Calculated properties

Calculations on HfZr₂TiO₈ in I-42m (-0.8% [001] uniaxial strain) with DFT-PBE yield a cell volume per atom of 11.2 Å3/atom.
Calculations on ordered Si₀.₅Ge₀.₅ in Pmma with DFT-PBEsol yield a cell volume per atom of 21.4 Å3/atom.
With PET-OMat-S (machine-learned potential), we obtain for YHg in Pm-3m a cell volume per atom of 25.8 Å3/atom. In the lab, it shows a volume of 24.92 Å³/atom (diffraction).
Calculations on BaCrB3O7 in Cmme with PBE+U yield a cell volume per atom of 9.8 Å3/atom.
With DFT-PBE, we obtain for AuLi₅Cl₆ in R3 (+2.4% [0001] uniaxial strain) a cell volume per atom of 22.0 Å3/atom.
Calculations on ordered Ti₀.₅Hf₀.₅O₂ in Cmmm ((001) in-plane biaxial strain of +0.8%) with DFT (LDA) yield a cell volume per atom of 11.2 Å3/atom.
With CHGNet 0.3.0 (machine-learned potential), we obtain for Ni₂GeO₄ in Fd-3m ((001) in-plane biaxial strain of +0.75%) a cell volume per atom of 10.4 Å3/atom.
Calculations on NbW3S3Se5 in Pm (+2.4% biaxial strain in the (001) plane) with GFN1-xTB (tight binding) yield a cell volume per atom of 18.5 Å3/atom.
With DFT-PBEsol, we obtain for Sr2TiSnO6 in P4/mmm a cell volume per atom of 12.6 Å3/atom.
With PET-OMat-S (machine-learned potential), we obtain for HfMoCN in R3m a cell volume per atom of 11.4 Å3/atom.
Calculations on CsCl-type RuGa with DFT-PBEsol yield a cell volume per atom of 13.4 Å3/atom. As measured, it has a volume of 13.64 Å³/atom (diffraction).
Calculations on ReTeMoO₉ in Amm2 with DFT-PBE yield a cell volume per atom of 15.8 Å3/atom.